Calculated properties

Ca3Pd2As4 (C2/m), (110) surface, 8.1 Å film; DFT (LDA); calculated E_gap: 0.00 eV
MgZrRhIn (F-43m); PBEsol+DMFT; calculated E_gap: 0.43 eV
Au12InSi (R-3); DFT-PBEsol; calculated E_gap: 0.00 eV
SrIrBN (P4/nmm), (100) slab, 13.1 Å film; DFT-HSE06; calculated E_gap: 0.00 eV
Mg3PtAl3Ge2 (P-62m); DFT-r2SCAN; calculated E_gap: 0.00 eV
antimony selenide (Sb2Se3) (P2_1/m), (010) slab, 4.0 Å film; DFT-r2SCAN; calculated E_gap: 1.90 eV; vs lab value: bulk Sb2Se3 (phase not stated): band gap = 1.2 eV (direct, approximate value)
ZnGa2Se4 (Fd-3m); DFT-HSE06; calculated E_gap: 1.37 eV; vs lab value: ZnGa2Se4 (phase not stated): band gap = 2.2 eV (298 K, approximate)
Sc6Ag5Sn, slab model of the (001) surface, about 7 Å thick ({110} on the underlying cubic axes), with Cd for the outermost Ag; DFT-HSE06; calculated E_gap: 0.00 eV
Ir2MnTe6 (C2/m), (010) slab, 7.9 Å film; HSEsol; calculated E_gap: 0.00 eV
Ag2CuTaTe4 (P-42m); DFT-r2SCAN; calculated E_gap: 1.35 eV
ordered InP0.5Sb0.5, slab model of the (110) surface, about 9 Å thick; HISS; calculated E_gap: 1.76 eV
β-gallium(II) sulfide; HSE06+D3(BJ); calculated E_gap: 2.33 eV; vs lab value: band gap = 2.5 eV
TiAg2Al (P4/mmm), (110) surface, 8.4 Å film; DFT-r2SCAN; calculated E_gap: 0.00 eV
Mg2SeIBr (C2/m); rVV10; calculated E_gap: 2.62 eV
NaMg2InSe4 (Ama2); mBEEF; calculated E_gap: 1.69 eV
AgAlO2 (Pna21), (100) surface, 5.3 Å film; HISS+SOC; calculated E_gap: 3.84 eV; vs lab value: bulk AgAlO2 (Pna21): band gap = 2.95 eV (powder)